DFT results

At the RPBE level, Ag2Sc (I4/mmm) shows a lattice constant a of 3.612 Å and a lattice constant c of 9.088 Å. As measured, Ag2Sc (I4/mmm) has a = 3.519, c = 8.992 Å (MoSi2 type). According to DFT (PBEsol), rutile TiO2 with 2 Al for Ti and 1 O vacancy in 8 formula units (lowest arrangement found, (100) film at +1% biaxial strain, space group P1, the ideal rutile cell's axes) (remark: not checked against measurements) has a lattice constant a of 4.496 Å, a lattice constant b of 4.594 Å, a lattice constant c of 2.978 Å, a volume per formula unit of 30.74 Å³ and a largest deviation of a cell angle from 90° of 2.0 degrees. According to DFT (r2SCAN), w-GaN:Sc with Sc at 50% of cation sites ((0001) film, -1% epitaxial strain, one Ga24Sc24N48 SQS supercell) (remark: not checked against measurements) has a lattice constant a of 3.350 Å and a lattice constant c of 5.214 Å. At the DFT (r2SCAN) level, polar Pca2₁ Hf0.5Zr0.5O2 containing Lu on 6.25% of cation sites together with compensating O-site vacancies on 1.56% of O sites ((001) film, +2% epitaxial strain, one Hf15Zr15Lu2O63 SQS supercell) (remark: not checked against measurements) shows a lattice constant a of 5.377 Å, a lattice constant b of 5.163 Å and a lattice constant c of 5.044 Å. At the DFT (LDA) level, polar orthorhombic (Pca21) Hf0.5Zr0.5O2 with uncompensated vacancies on 4.69% of the O sites (stress-free, one quasi-random Hf16Zr16O61 cell) (remark: not checked against measurements) shows a lattice constant a of 5.195 Å, a lattice constant b of 4.998 Å and a lattice constant c of 4.979 Å. At the DFT (r2SCAN) level, wurtzite AlN alloyed with Ca and Hf at 8.33% and 8.33% of the cation sites, respectively ((0001) film, +1% epitaxial strain, one Al40Ca4Hf4N48 SQS supercell) (remark: not checked against measurements) shows a lattice constant a of 3.239 Å and a lattice constant c of 5.011 Å. At the DFT (PBEsol) level, Zn/Si co-doped rocksalt AlN with 4.17% Zn and 4.17% Si on the cation sites (zero pressure, one Al44Zn2Si2N48 SQS) (remark: not checked against measurements) shows a lattice constant a of 4.051 Å. According to RPBE, YRh5 (P6/mmm) (remark: the lattice has imaginary phonons at 295 K in one or more functionals) has a lattice constant a of 5.258 Å and a lattice constant c of 4.3511 Å. As measured, it has a = 5.141, c = 4.294 Å. According to hybrid DFT (HSE06), Gd,Sc-codoped polar orthorhombic (Pca2_1) ZrO2 with Gd on 6.25% and Sc on 6.25% of the cation sites and compensating vacancies on 3.12% of the O sites (zero pressure, one Zr28Gd2Sc2O62 SQS) (remark: not checked against measurements; a more distorted form of the stress-free polar phase is lower) has a lattice constant a of 5.269 Å, a lattice constant b of 5.076 Å and a lattice constant c of 5.125 Å. According to r2SCAN+rVV10, TiO2 (rutile phase, 8-f.u. supercell, 2 Ti replaced with Sn) (disorder modeled by one unstressed quasirandom cell, P1 space group, ideal rutile frame with b ≥ a) (remark: not checked against measurements) has a lattice constant a of 4.630 Å, a lattice constant b of 4.632 Å, a lattice constant c of 3.017 Å and a volume per formula unit of 32.34 Å³. According to DFT (r2SCAN), w-AlN:Sc with Sc at 33.3% of cation sites ((0001) film, 0% epitaxial strain, one Al32Sc16N48 SQS supercell) (remark: not checked against measurements) has a lattice constant a of 3.264 Å and a lattice constant c of 5.014 Å. At the RPBE level, IrTe2 (P-3m1) (remark: without dispersion, so weakly bound layers or chains may lie too far apart) shows a lattice constant a of 4.012 Å and a lattice constant c of 5.730 Å. Measurements on it find a = 3.93 Å (CdI2 type). According to DFT (LDA), Zn/Ti co-doped rocksalt GaN with 12.5% Zn and 12.5% Ti on the cation sites (zero pressure, one Ga36Zn6Ti6N48 SQS) (remark: not checked against measurements) has a lattice constant a of 4.200 Å. According to DFT (PBEsol), layered hexagonal AlN doped with 8.33 cat% Lu, held flat (wz (0001) in-plane lattice, ε_∥ = -1%, 1 SQS, Al44Lu4N48) (remark: not checked against measurements) has a lattice constant a of 3.133 Å and a lattice constant c of 4.525 Å. According to DFT (r2SCAN), layered hexagonal AlN co-doped with 25 cat% Ca and 25 cat% Si, held flat (zero pressure, one Al24Ca12Si12N48 SQS) (remark: not checked against measurements) has a lattice constant a of 3.408 Å and a lattice constant c of 4.500 Å. At the DFT (PBEsol) level, polar orthorhombic (Pca21) HfO2 with Ba on 6.25% of the cation sites and Mo on 6.25% of the cation sites (stress-free, one quasi-random Hf28Ba2Mo2O64 cell) (remark: not checked against measurements) shows a lattice constant a of 5.268 Å, a lattice constant b of 5.076 Å and a lattice constant c of 5.101 Å. At the DFT (PBEsol) level, rock salt Al0.67Sc0.33N with In on 2.08% of the cation sites (stress-free, one quasi-random Al31Sc16InN48 cell) (remark: not checked against measurements) shows a lattice constant a of 4.226 Å. At the DFT (PBEsol) level, CdZr (P4/nmm) shows a lattice constant a of 3.075 Å and a lattice constant c of 8.900 Å. As measured, it has a = 3.124, c = 8.75 Å (B11). According to DFT (PBEsol), layered hexagonal AlN doped with 16.7 cat% B, held flat (wz (0001) in-plane lattice, ε_∥ = +2%, 1 SQS, Al40B8N48) (remark: not checked against measurements) has a lattice constant a of 3.085 Å and a lattice constant c of 4.600 Å. At the RPBE level, K (Cmcm) (a is the shortest and c the longest lattice vector) (remark: in the main functional it relaxed into a higher symmetry) shows a lattice constant a of 4.853 Å, a lattice constant b of 8.404 Å and a lattice constant c of 15.839 Å. At the DFT (r2SCAN) level, layered hexagonal (held flat) AlN with Mg on 16.7% of the cation sites and Ti on 16.7% of the cation sites (stress-free, one quasi-random Al32Mg8Ti8N48 cell) (remark: not checked against measurements) shows a lattice constant a of 3.370 Å and a lattice constant c of 4.191 Å. According to DFT (r2SCAN), polar Pca2₁ Hf0.5Zr0.5O2 containing Tm on 18.8% of cation sites together with compensating O-site vacancies on 4.69% of O sites (zero pressure, one Hf13Zr13Tm6O61 SQS) (remark: not checked against measurements; the polar phase is strongly distorted) has a lattice constant a of 5.259 Å, a lattice constant b of 5.100 Å and a lattice constant c of 5.143 Å. At the DFT (PBEsol) level, w-AlN:Sc with Sc at 27.1% of cation sites (zero pressure, one Al35Sc13N48 SQS) shows a lattice constant a of 3.235 Å and a lattice constant c of 4.997 Å. At the DFT (r2SCAN) level, w-AlN:Sc with Sc at 41.7% of cation sites (zero pressure, one Al28Sc20N48 SQS) shows a lattice constant a of 3.307 Å and a lattice constant c of 5.009 Å. At the DFT (PBEsol) level, layered hexagonal AlN co-doped with 25 cat% Mg and 25 cat% Hf, held flat (zero pressure, one Al24Mg12Hf12N48 SQS) (remark: not checked against measurements) shows a lattice constant a of 3.490 Å and a lattice constant c of 4.318 Å. At the DFT (LDA) level, polar orthorhombic (Pca21) ZrO2 with In on 12.5% of the cation sites and Ta on 12.5% of the cation sites (zero pressure, one Zr24In4Ta4O64 SQS) (remark: not checked against measurements) shows a lattice constant a of 5.210 Å, a lattice constant b of 5.000 Å and a lattice constant c of 5.028 Å. At the DFT (LDA) level, rutile TiO2 with 1 Al for Ti and 1 Ta for Ti in 8 formula units (lowest arrangement found, (110) film clamped to the lattice of MoO2, space group Cm, the ideal rutile cell's axes a ≤ b) (remark: not checked against measurements; for one orientation of the dopants) shows a lattice constant a of 4.706 Å, a lattice constant b of 4.706 Å, a lattice constant c of 2.758 Å, a volume per formula unit of 30.50 Å³ and a largest deviation of a cell angle from 90° of 3.0 degrees. According to DFT (r2SCAN), layered hexagonal (held flat) ZnO with Mg on 50% of the cation sites, with the dopants confined to every second basal plane (stress-free, Zn24Mg24O48 cell) (remark: not checked against measurements) has a lattice constant a of 3.470 Å and a lattice constant c of 4.274 Å. According to DFT (r2SCAN), AuBa (Pnma) (b < c < a) has a lattice constant a of 8.373 Å, a lattice constant b of 4.992 Å and a lattice constant c of 6.412 Å. Experiment gives it a = 8.331, b = 4.931, c = 6.393 Å (diffraction, on the paper's own axes). At the DFT (LDA) level, wurtzite AlN alloyed with Mg and Zr at 25% and 25% of the cation sites, respectively (zero pressure, one Al24Mg12Zr12N48 SQS) (remark: not checked against measurements) shows a lattice constant a of 3.321 Å and a lattice constant c of 4.901 Å. According to r2SCAN+rVV10, (Al, Cl) co-doped rutile TiO2 with 2 Al replacing Ti and 2 Cl replacing O in 8 formula units (lowest-energy configuration in the search, zero-stress geometry, symmetry Cm, a ≤ b along the parent rutile axes) (remark: not checked against measurements) has a lattice constant a of 4.807 Å, a lattice constant b of 4.807 Å, a lattice constant c of 2.958 Å, a volume per formula unit of 33.82 Å³ and a largest deviation of a cell angle from 90° of 8.3 degrees. At the DFT (LDA) level, Sn-substituted Pca2₁ HfO2, 6.25% of cation sites ((111) film, 0% epitaxial strain, one Hf30Sn2O64 SQS supercell) (remark: not checked against measurements) shows a lattice constant a of 5.188 Å, a lattice constant b of 4.974 Å and a lattice constant c of 4.998 Å.